First-principles data

At the HSE06 level, Ca<sub>2</sub>Ti<sub>2</sub>As<sub>2</sub>OCl<sub>2</sub> (I4/mmm, #139) (under biaxial strain of -0.75% in the (001) plane) shows a net spin moment of 0.2 μ_B/atom.

According to v2-sregTM, the Ir-Ni compound IrNi<sub>5</sub> (P-62m, #189) (under 8 GPa pressure) has a net spin moment of 0.7 μ_B/atom.

At the HSE06 level, Cr<sub>7</sub>S<sub>8</sub> (chromium sulfide) (C2/m, #12) (with the lattice vectors of Cr<sub>7</sub>Se<sub>8</sub>) shows a net spin moment of 1.7 μ_B/atom.

According to HISS, MoWFe<sub>2</sub>As<sub>4</sub> (molybdenum tungsten iron arsenide) (Pm, #6) has a net spin moment of 0.7 μ_B/atom.

According to BLYP, Cs<sub>3</sub>CrO<sub>8</sub> (cesium chromium oxide) (I-42m, #121) has a net spin moment of 0.1 μ_B/atom.

According to r2SCAN, Co<sub>2</sub>VSi<sub>2</sub> (cobalt vanadium silicide) (I4/mmm, #139) (with the lattice vectors of Co<sub>2</sub>ZrSi<sub>2</sub>) has a net spin moment of 0.6 μ_B/atom.

At the LDA level, VBr<sub>3</sub> (vanadium bromide) (C2/m, #12) (alternating spin-up and spin-down (001) planes) shows a net spin moment of 0.0 μ_B/atom.

According to r2SCAN+D3(BJ), C6H8Cl6Cu2N4 (P-1) (-2.4% biaxial strain in the (001) plane, other dimensions held) (remark: not the ground state) has a net spin moment of 0.1 μ_B/atom.

At the r2SCAN level, Sc<sub>2</sub>RuRhCo<sub>4</sub>C<sub>2</sub> (I4/mmm, #139) shows a net spin moment of 0.4 μ_B/atom.

At the MVS level, RbLiIrCl<sub>6</sub> (rubidium lithium iridium chloride) (P312, #149) shows a net spin moment of 0.1 μ_B/atom.

At the r2SCAN level, Sb<sub>2</sub>RuFeO<sub>6</sub> (Cm, #8) (-4.5% uniaxial deformation along [100]) shows a net spin moment of 0.6 μ_B/atom.

According to r2SCAN, SrCrFeP<sub>2</sub> (strontium chromium iron phosphide) (I-4m2, #119) has a net spin moment of 0.7 μ_B/atom.

At the r2SCAN level, the Co-Pt compound CoPt<sub>5</sub> (P4/mmm, #123) shows a net spin moment of 0.7 μ_B/atom.

According to r2SCAN, the Co-Al compound Co<sub>6</sub>Al (R-3, #148) (under 1.5 GPa pressure) has a net spin moment of 1.6 μ_B/atom.

According to HSE06, the Rh-Co-Pt-Al compound Rh<sub>2</sub>CoPtAl<sub>4</sub> (R-3m, #166) (under biaxial strain of +2% in the (0001) plane) has a net spin moment of 0.2 μ_B/atom.

According to r2SCAN, the Ni-Co-Ru compound Ni<sub>2</sub>Co<sub>3</sub>Ru<sub>5</sub> (Amm2, #38) (Amm2 ordered phase, 40% dissimilar pairs) has a net spin moment of 0.7 μ_B/atom.

According to PBEsol, VFeCoSi (vanadium iron cobalt silicide) (P4<sub>2</sub>22, #93) has a net spin moment of 0.4 μ_B/atom. As measured, VFeCoSi (alloy, Fm-3m) has a saturation moment per atom of 0.525 μB (film, 10 K, saturation magnetisation).

According to PBEsol+SOC, MnInGe (manganese indium germanide) (I4mm, #107) has a net spin moment of 0.9 μ_B/atom.

According to HSE06, Cr<sub>3</sub>MnSe<sub>8</sub> (chromium manganese selenide) (R-3m, #166) (under biaxial strain of -4.5% in the (0001) plane) has a net spin moment of 0.9 μ_B/atom.

At the PBEsol level, BaCrF6 (Fm-3m) (on the lattice of SrCrF6) shows a net spin moment of 0.2 μ_B/atom.

According to rMS-RPBEl, perovskite SrVO<sub>3</sub> (+6.75% [110]/[001] shear strain) has a net spin moment of 0.2 μ_B/atom.

According to r2SCAN, the Mg-Zr-Co compound MgZr<sub>4</sub>Co<sub>5</sub> (P4/mmm, #123) (remark: doubtful) has a net spin moment of 0.4 μ_B/atom.

At the HISS level, CaVIrGe2 (I-4m2) shows a net spin moment of 0.4 μ_B/atom.

According to PBEsol, the Hf-Mn-Co-Pt compound HfMnCoPt (Pmmm, #47) (under biaxial strain of +1% in the (001) plane, other dimensions fixed) has a net spin moment of 1.0 μ_B/atom.

According to BEEF-vdW, the Pt-Ni compound Pt<sub>4</sub>Ni<sub>5</sub> (I4/mmm, #139) has a net spin moment of 0.5 μ_B/atom.

At the r2SCAN level, CoRuNi2 (Pmm2) (Pmm2 order) shows a net spin moment of 0.9 μ_B/atom.

According to PBEsol, the Ru-Ag-Rh-Co compound Ru<sub>4</sub>AgRh<sub>3</sub>Co<sub>6</sub> (Pm, #6) has a net spin moment of 0.8 μ_B/atom.

According to PBEsol, the Co-Ni-Cu compound Co<sub>3</sub>NiCu<sub>2</sub> (P4mm, #99) (under biaxial strain of -0.5% in the (001) plane) has a net spin moment of 0.9 μ_B/atom.

According to PBEsol, UNiP<sub>2</sub> (uranium nickel phosphide) (P4/nmm, #129) has a net spin moment of 0.3 μ_B/atom.

According to LDA, NiGaF<sub>6</sub> (nickel gallium fluoride) (R-3, #148) (ferromagnetic order) has a net spin moment of 0.1 μ_B/atom.

At the HSEsol level, MnGeF<sub>6</sub> (P-1, #2) shows a net spin moment of 0.0 μ_B/atom.

At the PBEsol level, HfVSi<sub>4</sub>C<sub>6</sub> (Cm, #8) shows a net spin moment of 0.1 μ_B/atom.